DFT results

face-centered cubic palladium by BEEF-vdW → bulk modulus B0 145 GPa; vs lab value: bulk modulus = 181 GPa (fcc)
rubidium tetrachlorocuprate (Cmce) by rev-vdW-DF2, Reuss's bound, as under hydrostatic pressure → bulk modulus B0 17 GPa
tetragonal thallium indium diselenide (I4/mcm) by PBE0, Reuss's bound, as under hydrostatic pressure → bulk modulus B0 24 GPa
Ta4AlC3 MAX phase by PET-OMAD, Reuss's bound at 300 K, on a structure that the potential relaxed and DFT didn't → bulk modulus B0 223 GPa; vs lab value: bulk modulus = 261 GPa (powder, anvil cell compression)
chalcopyrite-type zinc tin phosphide by RPBE → bulk modulus B0 59 GPa; vs lab value: bulk modulus = 69.4 GPa (chalcopyrite, 298 K)
perovskite samarium scandate by rev-vdW-DF2 → bulk modulus B0 171 GPa
orthorhombic ZnSb (Pbca) by r2SCAN+D4 → bulk modulus B0 58 GPa; vs lab value: bulk modulus = 54.75 GPa (single crystal, 300 K, Hill average of ultrasonic elastic constants)
antifluorite magnesium germanide (Fm-3m) by GGA-PBE → bulk modulus B0 50 GPa; vs lab value: bulk modulus = 54.6 GPa (Voigt average from measured stiffnesses)